{"formula": "YBaF5", "sg": "P4/mmm", "xc": "r²SCAN", "volume [Å³ per atom]": 14.1}
{"formula": "PbLaLiSeTe2", "sg": "Cmcm", "xc": "MACE-MPA-0 (machine-learned potential)", "volume [Å³ per atom]": 30.7}
{"formula": "Al2GaInSb4", "sg": "P-4m2", "xc": "r2SCAN+D4", "volume [Å³ per atom]": 30.4}
{"formula": "CuFrO2", "sg": "Cmcm", "xc": "PBEsol", "volume [Å³ per atom]": 22.4}
{"formula": "Y4SrBaO8", "sg": "F-43m", "xc": "PBEsol", "volume [Å³ per atom]": 16.8}
{"formula": "MnTa2", "sg": "I4/mcm", "xc": "HSE06", "volume [Å³ per atom]": 16.8}
{"formula": "Sn4S7Se", "sg": "R3m", "case": "at 6 GPa", "xc": "PBEsol", "volume [Å³ per atom]": 21.0}
{"formula": "ordered Mg0.375Zn0.625S", "sg": "P3m1", "xc": "r²SCAN", "volume [Å³ per atom]": 20.7}
{"formula": "MgHf4InN2", "sg": "P-6m2", "xc": "r²SCAN", "volume [Å³ per atom]": 17.0}
{"formula": "MgPtRhHf", "sg": "I-4m2", "xc": "optB86b-vdW", "volume [Å³ per atom]": 16.3}
{"formula": "ordered TaW0.5Mo0.5", "sg": "F-43m", "xc": "AM05", "volume [Å³ per atom]": 16.4}
{"formula": "TaHfMoC3", "sg": "Imm2", "xc": "PBEsol", "volume [Å³ per atom]": 11.0}
{"formula": "Pt5PdGe3", "sg": "Amm2", "xc": "LDA", "volume [Å³ per atom]": 14.9}
{"formula": "hexagonal Pt2Si", "experimental value": "Pt2Si (I4/mmm): volume = 15.49 Å³/atom (diffraction)", "xc": "rMS-RPBEl", "volume [Å³ per atom]": 14.4}
{"formula": "MgCd3S2Te2", "sg": "P3m1", "case": "6 GPa", "xc": "PBEsol", "volume [Å³ per atom]": 26.1}
{"formula": "Ga2GeS", "sg": "I-42d", "xc": "vdW-DF2", "volume [Å³ per atom]": 25.9}